DFT results

PBEsol gives Ba2NiWO6 [Fm-3m] a lattice constant a of 8.009 angstrom, a crystallographic density D_x of 7.928 g cm⁻³ and a ⟨d_NN⟩ of 2.127 angstrom. In the lab, Ba2NiWO6 (Fm-3m) shows a = 8.066 Å (experimental value quoted from Iwakura et al.).
PBEsol gives ordered GaP0.5Sb0.5 [P-4m2, tetragonal] (with the lattice vectors of Ga2AsSb) a G_VRH of 36.11 GPa, an isotropic Young's modulus in the Voigt–Reuss–Hill (VRH) scheme of 86.57 GPa, a C11 of 99.75 GPa, a C12 of 12.89 GPa, a C13 of 30.09 GPa and a C33 of 85.40 GPa.